Crystal  Symmetry  Case  experimental value  Theory  Remark  Result
GaZrSc2O  P4/mmm, tetragonal  -  -  SCAN+rVV10  -  ΔHf -1.6 eV atom⁻¹
YTiPt4Al2  P-6m2  on the lattice of YScPt4Al2  -  DFT-PBEsol  -  DOS near EF (about ±0.2 eV) 0.664 states/eV per atom
AlB2-type MgB2  -  -  volume = 9.68 Å³/atom (diffraction)  mBEEF  -  volume per atom 9 A^3/atom
Cu2Ca2NAs  P-6m2, hexagonal  -  -  DFT-HSE06  without LO-TO splitting  highest Γ-point phonon frequency 299 cm⁻¹
orthorhombic CuSrO2  -  -  -  DFT-PBEsol  doubtful  largest normal-mode wavenumber at the simulation cell's Brillouin-zone center 554.0 cm⁻¹
Au2RbCsCl2F4  Cm, monoclinic  -  -  PET-MAD-S 1.6 (machine-learned potential)  -  volume per atom 25 A^3/atom
Sr3AsBr3  Pm-3m, cubic  -  -  HISS  -  theoretical bandgap 2.5 eV
Y2CaO4  Fd-3m, cubic  -  -  DD-RSH-CAM+SOC  -  theoretical Eg^dir 7.492 eV
ZrGd3O  P-4m2, tetragonal  -  -  DFT-HSE06  -  ΔHf -1.0 eV atom⁻¹
AlIn3O6  P-6m2, hexagonal  -  -  DFT-PBEsol  -  CBM effective mass 0.21 m_0
NiPdNbTa  P4mm, tetragonal  -  -  DFT-r2SCAN  -  electrical resistivity at 300 K 19 μΩ-cm
MnCo2Ge  Fm-3m  +1.6% uniaxial strain along [111]  -  DFT-PBEsol  without LO-TO splitting  highest Γ-point phonon frequency 278 cm⁻¹
AlInSe2  Cc, monoclinic  -  -  PET-OMAD-S (machine-learned potential)  -  bulk modulus 24 GPa
Sn4Te3S2Se3  Cm, monoclinic  -  -  DFT (LDA)  doubtful: the cell and its end members may not have kept one structure  alloy formation enthalpy from the P3m1 parent compounds Sn4S5Se3 and Sn4Te5Se3 23.62 meV atom⁻¹
Cd2MgSeSTe  Cm, monoclinic  -  -  DFT-HSE06  -  theoretical Eg^dir 1.937 eV
MoP2  C2/m, monoclinic  at a pressure of 12 GPa  -  DFT-HSE06  -  wavenumber of the lowest-lying optical phonon at the Brillouin zone centre (negative if imaginary) 200.2 cm⁻¹
TiScMg  P3m1, trigonal  -  -  DFT-HSE06  without LO-TO splitting  highest Γ-point phonon frequency 259 cm⁻¹
BiCu2In  Pmmn, orthorhombic  -  -  DFT-r2SCAN  -  ΔHf 0.1 eV atom⁻¹
Ba3GeS3O2  Cmm2, orthorhombic  -  -  DFT-r2SCAN  -  ΔHf -2.1 eV atom⁻¹
Ga2O3  Pbcn, orthorhombic  uniaxial [001] strain of +2%, laterally clamped  unstrained Ga2O3 (monoclinic beta, C2/m): highest zone-centre phonon = 766.9 cm⁻¹ (single crystal, 293 K, polarized micro-Raman)  DFT-PBEsol  without LO-TO splitting  highest Γ-point phonon frequency 678 cm⁻¹
Mo3NbS8  R3m, rhombohedral  -  -  rMS-RPBEl  -  DOS near EF (about ±0.4 eV) 0.321 states/eV per atom
PdGe  P2_13, cubic  at a pressure of 10 GPa  -  HSE12s  -  theoretical bandgap 0.0 eV
CoNi2  I4/mmm  -0.5% biaxial strain in the (001) plane  -  DFT-r2SCAN  without LO-TO splitting  highest Γ-point phonon frequency 289 cm⁻¹
InRe  P6/mmm, hexagonal  using the MnIn cell parameters  -  SevenNet-0 (machine-learned potential)  without LO-TO splitting  highest Γ-point phonon frequency 190 cm⁻¹